- Gd2Pb (P63/mmc): DFT (PBE) volume 29.6 Å³ per atom
- K2FeC2O6 (C2/m): r²SCAN+U volume 12.2 Å³ per atom
- BiTlO2 (R-3m): r²SCAN+rVV10 net moment 0.00 μB per atom
- PtIrCeB2 (Fdd2): DFT (PBE) shear modulus 39.6 GPa, Young's modulus 110 GPa
- K2NaAlH5 (Pmm2): r2SCAN meta-GGA net moment 0.00 μB per atom
- IrZn2Na3O6 (C2/m): r2SCAN meta-GGA (remark: the magnetic order is undecided) net moment 0.00 μB per atom
- LiKSe (P4/nmm): HSE06 hybrid DFT calculated least direct gap 3.64 eV
- Bi2Cd2Zr3S11 (P-3m1): r²SCAN+rVV10 volume 23.2 Å³ per atom
- RuBaKO4 (I4mm): r2SCAN meta-GGA largest atomic moment 1.33 μB, magnetisation 0.00 T, lead of parallel spins over the best other order -89 meV per magnetic atom
- MnYBr (P-3m1): r²SCAN+rVV10 density 4.94 g/cm³, cohesive energy 4.09 eV/atom, states at Fermi level 0.29 per eV per atom
- TcLaKO4 (P4/nmm): r2SCAN meta-GGA net moment 0.00 μB per atom
- TlUF6 (R-3m): r2SCAN meta-GGA calculated band gap 2.12 eV
- CuAlO2 (I-4m2): DFT (PBE) calculated least direct gap 2.46 eV
- PtXeF6 (P-1): r²SCAN+D4 energy of formation -1.14 eV per atom
- cesium hexachlorotantalate(V) (CsTaCl6) (C2/c): DD-r²SCANH with spin-orbit coupling excess of the least direct gap over the band gap by DD-r2SCANH 0.02 eV
- iron chromium sulfide (FeCr2S4) (C2/m): DFT (PBE) density 4.60 g/cm³, energy above competing phases 45 meV/atom, cohesive energy 4.25 eV/atom, states at Fermi level 0.31 per eV per atom [measured: density 4.09 g/cm³ (zolenskyite)]
- Mn2NiCu (Fm-3m): r2SCAN meta-GGA volume 12.8 Å³ per atom
- ScSr2O3I (P4/nmm): r²SCAN+rVV10 net moment 0.00 μB per atom
- LaYCu2Ge2 (P-3m1): r2SCAN meta-GGA volume 20.5 Å³ per atom
- FeNa2Cl2F4 (C2/m): r²SCAN+U density 2.84 g/cm³, energy above competing phases 125 meV/atom
- cesium cobalt trichloride (CsCoCl3) (P6_3/mmc): r²SCAN+U density 3.58 g/cm³, energy above competing phases -10 meV/atom
- LaKCs2F6 (Fm-3m): DFT (PBE) net moment 0.00 μB per atom
- Mo2Nb3N6 (P-6m2): DFT (PBE) net moment 0.00 μB per atom
- Mn2WB2 (P4/m): r2SCAN meta-GGA density 10.62 g/cm³, energy above competing phases 39 meV/atom, cohesive energy 5.72 eV/atom, states at Fermi level 0.30 per eV per atom
- Cs2P4O11 (C2): DD-r²SCANH with spin-orbit coupling excess of the least direct gap over the band gap by DD-r2SCANH 0.09 eV
- NaVTeO6 (R3): r2SCAN meta-GGA energy of formation -1.68 eV per atom
- Sn2Pt3CoSe12 (P2/m): r²SCAN+rVV10 volume 22.1 Å³ per atom
- TaFeCl2F6 (P4/m): r²SCAN+U volume 26.4 Å³ per atom
- CuBr2 (P21/c): r²SCAN+rVV10 volume 24.1 Å³ per atom [measured: CuBr2 (C2/m): volume 25.58 Å³/atom (293 K, diffraction)]
- InKGeTe4 (I-4): r²SCAN+rVV10 shear modulus 9 GPa, Young's modulus 23 GPa
- Mo2WSe6 (P-62m): r²SCAN+D4 volume 22.7 Å³ per atom
- CuK2IO6 (R3): r2SCAN meta-GGA magnetisation with spins free to turn 0.00 T, lead of the lowest order, collinear or not, over parallel spins 5 meV per magnetic atom